cubic TaAg$_{3}$ (Pm$\bar{3}$m) by r2SCAN -> volume per atom 17.6 A^3/atom
AlB5N5P (P3m1) by GFN1-xTB (tight binding) -> volume per atom 9.8 A^3/atom
SrSi2Ge (P4/mmm), at 0.5 GPa by r2SCAN -> volume per atom 20.7 A^3/atom
rhombohedral ZrNCl (R$\bar{3}$m), at 1.5 GPa by PBE+D3(BJ) -> volume per atom 16.7 A^3/atom [measured: ZrNCl (R-3m) at ambient pressure: volume = 17.29 Å³/atom (diffraction)]